Computed values

EAM (force field) run on Ti5Pt4Au (P4/mmm) finished: elastic stiffness constant C44 = 48.93 GPa, polycrystalline Poisson's ratio ν (Hill average) = 0.399, polycrystalline longitudinal sound velocity = 3.920 km s⁻¹, transverse wave speed cT in a polycrystalline solid = 1.610 km s⁻¹, θD from the mean sound velocity = 213.1 K
TASK run on CaAu2SiS4 (I222) finished: directionally averaged hole effective mass (harmonic mean) = 0.665 m₀
BLYP run on HfRhAgSn (F-43m) finished: atomic volume = 19.3 Å3/atom
DFT (r2SCAN) run on RuPt (Pm-3m), on the lattice of RuAl finished: electronic DOS in a window of about ±0.2 eV centered on the Fermi energy = 1.111 states/eV per atom, average Fermi velocity = 4.945 10⁵ m/s, elastic stiffness constant C12 = 548.9 GPa, elastic stiffness constant C44 = 294.4 GPa
PBEsol+SOC run on W3Co2Al3 (P-62m) finished: electronic DOS in a window of about ±0.2 eV centered on the Fermi energy = 0.649 states/eV per atom
r2SCAN+D3(BJ) run on 2Ha-tantalum(IV) selenide, +2.4% [1-100] uniaxial strain, lateral dimensions fixed finished: electronic DOS in a window of about ±0.2 eV centered on the Fermi energy = 0.797 states/eV per atom, strain energy per atom = 6.454 meV/atom, longitudinal stress in uniaxial tension (+) or compression (−) = 3.836 GPa
SevenNet-l3i5 (machine-learned potential) run on delafossite AgAlO2 (R-3m), -0.75% uniaxial strain along [11-20] finished: atomic volume = 11.4 Å3/atom [experiment: unstrained AgAlO2 (P63/mmc): volume 11.09 Å³/atom (diffraction)]
hybrid DFT (HSE06) run on CaNa2Se2 (P-3m1) finished: calculated band gap = 3.33 eV
DFT-PBEsol run on A15 wolfram, +2% [111] uniaxial strain, lateral dimensions fixed finished: strain energy per atom = 7.811 meV/atom, longitudinal stress in uniaxial tension (+) or compression (−) = 8.796 GPa
MACE-MPA-0 (machine-learned potential) run on Hf5Ga4 (P63/mcm), fixed Hf5Al4 cell finished: elastic stiffness constant C44 = 48.14 GPa, polycrystalline Poisson's ratio ν (Hill average) = 0.268, polycrystalline longitudinal sound velocity = 3.899 km s⁻¹, transverse wave speed cT in a polycrystalline solid = 2.196 km s⁻¹, θD from the mean sound velocity = 271.5 K
hybrid DFT (HSE06) run on YNi2B2 (Fddd), +2% [001] uniaxial strain, lateral dimensions fixed finished: calculated band gap = 0.00 eV
hybrid DFT (HSE06) run on Li8Hg (I4/mmm) (remark: doubtful: the k-mesh, or the interpolation on it, may be too coarse) finished: electronic DOS in a window of about ±0.2 eV centered on the Fermi energy = 0.324 states/eV per atom
optB88-vdW run on TaNbPt8 (Cmmm) finished: calculated band gap = 0.00 eV
r2SCAN+rVV10 run on Ce2ZrO6 (P-3m1) finished: enthalpy of formation = -3.80 eV per atom
DFT (r2SCAN) run on EuAgSeF (P4/nmm) finished: magnetization M = 1.75 μB/atom
LAK run on In5GaNAs5 (Cm) finished: calculated band gap = 0.00 eV